Simulation summary

WP$_2$Se$_7$ (space group No. 5) by r²SCAN+rVV10 => V/N 29.3 Å³ per atom
Nb2Mn4Al3C3 (space group Cmcm) by DFT-r2SCAN => V/N 12.0 Å³ per atom
MgSc$_3$GeN$_5$ (space group No. 8) by DFT-r2SCAN => V/N 10.7 Å³ per atom
CsRb3KBaMg8Ga8(NO)F48·2H2O (space group P1) by DFT-r2SCAN => V/N 13.8 Å³ per atom
NbVS$_3$ (space group No. 2) by r²SCAN+rVV10 => V/N 17.3 Å³ per atom
Ir$_5$Bi (space group No. 2) by DFT-r2SCAN => V/N 18.3 Å³ per atom
Cu2Sn2O5 (space group Pc) by r²SCAN+rVV10 => V/N 12.0 Å³ per atom
HfVO$_3$ (space group No. 62) by r²SCAN+U => V/N 11.6 Å³ per atom
Sn$_2$GeSi (space group No. 15) by DFT-r2SCAN => V/N 28.6 Å³ per atom
Ca$_2$Ge$_3$O$_8$ (space group No. 166) by r²SCANh => V/N 11.6 Å³ per atom
Sr$_3$RhO$_5$ (space group No. 127) by DFT-r2SCAN => V/N 14.6 Å³ per atom
Sr3Y2Si3 (space group Pc) by DFT-r2SCAN => V/N 30.5 Å³ per atom
FeBeSi (space group No. 129) by DFT-r2SCAN => V/N 11.4 Å³ per atom
CuFeCrO3 (space group P21/m) by r²SCAN+U => V/N 10.9 Å³ per atom
Ca$_2$Y$_2$O$_5$ (space group No. 12) by DFT-r2SCAN => V/N 14.4 Å³ per atom
CuBiSb$_2$ (space group No. 12) by r²SCAN+rVV10 => V/N 26.9 Å³ per atom
Cr$_2$Nb$_3$O$_{10}$ (space group No. 136) by r²SCAN+U => V/N 11.1 Å³ per atom
strontium dicarbide (SrC$_2$) (space group No. 53) by DFT-r2SCAN => V/N 17.1 Å³ per atom; vs experiment: SrC2 (I4/mmm): volume 19.09 Å³/atom (diffraction)
Mo2Si2O7 (space group P21/c) by r²SCAN+U => V/N 11.3 Å³ per atom
CuCoF3 (space group Pmn21) by r²SCAN+U => V/N 12.3 Å³ per atom
MgNb2Si (space group Pmc21) by DFT-r2SCAN => V/N 18.0 Å³ per atom
Al$_2$TiS$_4$ (space group No. 59) by r²SCAN+rVV10 => V/N 18.0 Å³ per atom
MgAu$_3$Al$_5$ (space group No. 15) by DFT-r2SCAN => V/N 18.5 Å³ per atom
NaPr$_2$Cl$_6$ (space group No. 84) by r²SCAN+U => V/N 24.8 Å³ per atom
PtO(SeO$_4$) (space group No. 19) by r²SCAN+rVV10 => V/N 13.5 Å³ per atom
NdYSc$_2$O$_6$ (space group No. 11) by DFT-r2SCAN => V/N 12.6 Å³ per atom
Ga$_2$Ge$_7$ (space group No. 166) by DFT-r2SCAN => V/N 22.6 Å³ per atom
scandium thiophosphate (ScPS$_4$) (space group No. 36) by DFT-r2SCAN => V/N 24.6 Å³ per atom
Mn$_3$FeNiSi$_5$ (space group No. 19) by DFT-r2SCAN => V/N 11.4 Å³ per atom
PtTi2O6 (space group Pnc2) by DFT-r2SCAN => V/N 10.4 Å³ per atom
vanadium dioxide fluoride (VO$_2$F) (space group No. 1) by DFT-r2SCAN => V/N 12.1 Å³ per atom
Be2SiSe4 (space group I-4) by r²SCAN+rVV10 => V/N 19.8 Å³ per atom